Simulation summary

GGA-PBE gives In5N2Sb3 (space group I-4m2, #119) a density of electronic states g(E) within roughly 0.2 eV on either side of the Fermi level of 0.378 states/eV per atom.
GGA-PBEsol gives MnFe2Ni3 (space group Pmmm, #47) (-1.5% biaxial strain in the (100) plane) a volume of 10 A^3/atom.
LDA gives cubic PbTiO3 (space group Pm-3m, #221) a direction-averaged hole mass mh (harmonic mean) of 0.401 m_0, a Hill-averaged shear modulus GH of 104.8 GPa, a Hill-averaged Young's modulus of 268.7 GPa, a C11 of 348.6 GPa and a C12 of 134.7 GPa. In the lab, it shows a C11 of 234 GPa (cubic paraelectric, 783 K). In the lab, PbTiO3 (P4mm) shows a Young's modulus of 81 GPa (298 K).
PET-OMAD-S (machine-learned potential) predicts that SnSi2CGe2 (space group Imm2, #44) (+1.6% uniaxial strain along [010]) has a volume of 19 A^3/atom.
PET-OMat-S+D3(BJ) (machine-learned potential) gives γ-GaSe (-1.5% biaxial strain in the (0001) plane) a strain energy of 4.071 meV per atom and a ⟨σ∥⟩ (tension positive) of -1.814 GPa.
GGA-PBE gives CoCuAl2 (space group Cmme) (+3% biaxial strain in the (001) plane) a volume of 13 A^3/atom.
PBEsol0 gives ScIn2GaO6 (space group R3, #146) a calculated Eg (direct) of 4.824 eV.
WC gives HfSiC2 (space group R3m, #160) (remark: doubtful) a direction-averaged hole mass mh (harmonic mean) of 1.134 m_0.
GGA-PBEsol gives ordered Ga0.5Al0.5N (space group P3m1, #156) (+1.5% biaxial strain in the (0001) plane) a lattice parameter a of 3.194 Å, a c lattice constant of 15.16 Å, a density of 4.640 g/cc, a nearest-neighbor distance averaged over all atoms of 1.921 Å, a shortest Ga nearest-neighbour distance of 1.946 Å and a distance from gallium to the furthest atom in its first coordination sphere of 1.967 Å.
GGA-PBEsol gives SnC7 (space group P-43m, #215) a conduction-band effective mass of 0.48 m_0.
rSCAN predicts that defect chalcopyrite CdGa2Se4 (space group I-4) (-1% biaxial strain in the (001) plane) has a conduction-band effective mass of 0.16 m_0. As measured, unstrained CdGa2Se4 (I-4) has an electron mass of 0.14 m_e (single crystal, 13 K, analysis of measured exciton spectra).
GGA-PBEsol gives ordered K0.5Li0.5S (space group P3m1, #156) a volume of 24 A^3/atom.
MACE-MPA-0 (machine-learned potential) gives Mg2CdZnS4 (space group Pm) a wavenumber of the lowest-lying optical phonon at the Brillouin zone centre (negative if imaginary) of 52.76 cm^-1.
r2SCAN+rVV10 gives GaB5N5Sb (space group P3m1, #156) a density of 4.340 g/cc, a nearest-neighbor distance averaged over all atoms of 1.731 Å, a lattice parameter a of 2.657 Å, a c lattice constant of 19.75 Å and an average of the 3 shortest interatomic distances from the Sb site of 2.590 Å.
LDA predicts that ScCN (space group C2/m) has a calculated Eg (direct) of 1.206 eV.
PBE+SOC gives a two-dimensional structure of ordered W0.5Mo0.5Se2 a CBM depth below vacuum of 3.7 eV.
r²SCAN predicts that In3La (space group Pm-3m, #221) (remark: doubtful) has an average Fermi velocity of 5.782 10⁵ m/s.
PBE+D3(BJ) gives ordered W0.75Mo0.25Se2 (space group Pmm2, #25) (+4.5% biaxial strain in the (010) plane, other dimensions held) a direction-averaged hole mass mh (harmonic mean) of 0.748 m_0, a strain energy of 52.95 meV per atom and a ⟨σ∥⟩ (tension positive) of 8.793 GPa.
SCAN predicts that TaTi2SnSe8 (space group P2/m, #10) has a density of electronic states g(E) within roughly 0.4 eV on either side of the Fermi level of 0.301 states/eV per atom.
LDA predicts that TiSi3O8 (space group R3m) (+1.12% shear strain between [0001] and [1-100]) (remark: doubtful: the differences between the cells may be largely numerical noise or rounding) has a conduction-band effective mass of 4.34 m_0.
PBE+D3 gives ordered Cd0.5Zn0.5Te (space group Pmn21, #31) (+1% biaxial strain in the (001) plane) a strain energy of 1.677 meV per atom and a ⟨σ∥⟩ (tension positive) of 0.852 GPa.
rigid-ion Morse (force field) gives rutile SnO2 (space group P42/mnm) (+2% biaxial strain in the (001) plane) (remark: without LO-TO splitting) an ω_max(Γ) of 812 cm^-1. In the lab, unstrained SnO2 (rutile, P42/mnm) shows a highest zone-centre phonon of 782 cm⁻¹ (single crystal, B2g, Raman active).
PBE+D4 gives InGa3Se2S2 (space group P3m1, #156) a conduction-band effective mass of 0.14 m_0.
SevenNet-l3i5 (machine-learned potential) gives Ta2NbC3 (space group C2/m, #12) a bulk modulus B0 of 315 GPa.